Computed values

AuRhTe2 [R-3m] by WC => density of states N(E) averaged over approximately E_F ± 0.2 eV 0.220 states/eV per atom, Fermi-surface average of v_F 3.950 10⁵ m/s
Ni2Ga2Al [P-3m1], -1% equibiaxial strain in (0001) by SOGGA => density of states N(E) averaged over approximately E_F ± 0.2 eV 0.263 states/eV per atom, strain energy per atom 3.029 meV per atom, average in-plane stress (tensile positive) -3.418 GPa
CaPtN [P42/mmc], +1.5% equibiaxial strain in (110) by r²SCAN => density of states N(E) averaged over approximately E_F ± 0.2 eV 0.283 states/eV per atom, strain energy per atom 2.622 meV per atom, average in-plane stress (tensile positive) 1.647 GPa
Sc3BC3 [P4/mmm] by LDA => density of states N(E) averaged over approximately E_F ± 0.2 eV 0.309 states/eV per atom
Ir2RhAl3 [Cmmm], -2% equibiaxial strain in (001) by HSE (remark: doubtful: the average over energy may be far from the value at the Fermi level itself, and can even change the other way) => density of states N(E) averaged over approximately E_F ± 0.2 eV 0.184 states/eV per atom
CaMg2Pt3 [P4/mmm], same cell size and shape as CaMg2Au3 by r²SCAN => density of states N(E) averaged over approximately E_F ± 0.2 eV 0.379 states/eV per atom
Hf2NbZn [P4/mmm] by HISS (remark: doubtful: it relaxed to a cell whose proportions differ from the given one's by over 8%) => density of states N(E) averaged over approximately E_F ± 0.2 eV 0.762 states/eV per atom, Fermi-surface average of v_F 4.769 10⁵ m/s
MgScTi [P4/nmm], same cell size and shape as MgScZr by GGA-PBEsol => density of states N(E) averaged over approximately E_F ± 0.2 eV 1.472 states/eV per atom, direction-averaged Drude plasma frequency 3.266 eV, ω_p (basal plane) 3.692 eV, intraband plasma frequency ω_p (E ∥ c) 2.175 eV, mean ρ_0 × λ over crystal directions 13.48 10⁻¹⁶ Ω m², in-plane ρ_0 × λ (⊥ c) 10.60 10⁻¹⁶ Ω m²
Mo2N [R-3m], at 8 GPa by LDA => density of states N(E) averaged over approximately E_F ± 0.2 eV 0.546 states/eV per atom, Fermi-surface average of v_F 4.335 10⁵ m/s
TiCuAu [I4mm] by GGA-PBEsol => density of states N(E) averaged over approximately E_F ± 0.2 eV 0.638 states/eV per atom, Fermi-surface average of v_F 1.880 10⁵ m/s, spin polarisation near the Fermi level 12.16 %, C11 178.8 GPa, C12 180.4 GPa, C13 125.0 GPa
TaSi [Pnma], uniaxial [001] strain of -1% by GGA-PBEsol => density of states N(E) averaged over approximately E_F ± 0.2 eV 0.532 states/eV per atom, strain energy per atom 1.706 meV per atom, uniaxial normal stress (compression negative) -3.601 GPa
Hf2TiVN2 [Pm] by HSE => density of states N(E) averaged over approximately E_F ± 0.2 eV 0.296 states/eV per atom
In4NSb3 [Cm] by GGA-PBEsol => density of states N(E) averaged over approximately E_F ± 0.2 eV 0.201 states/eV per atom
HfPt2Ga [P63/mmc] by SCAN+rVV10 => density of states N(E) averaged over approximately E_F ± 0.2 eV 0.358 states/eV per atom
TiRh3 [Pm-3m], uniaxial [001] strain of +1.5% by rMS-RPBEl => density of states N(E) averaged over approximately E_F ± 0.2 eV 0.857 states/eV per atom, Fermi-surface average of v_F 4.161 10⁵ m/s, strain energy per atom 2.250 meV per atom, uniaxial normal stress (compression negative) 3.789 GPa
L12 Fe3Ga [Pm-3m], -1% equibiaxial strain in (001) by HSE03 => density of states N(E) averaged over approximately E_F ± 0.2 eV 0.413 states/eV per atom, spin polarisation near the Fermi level -36.76 %, maximum atom-resolved spin moment 3.049 Bohr magnetons, strain energy per atom -12.43 meV per atom, average in-plane stress (tensile positive) 3.082 GPa [measured: unstrained Fe3Ga (Fm-3m): ordered moment 1.7 μB (for Fe)]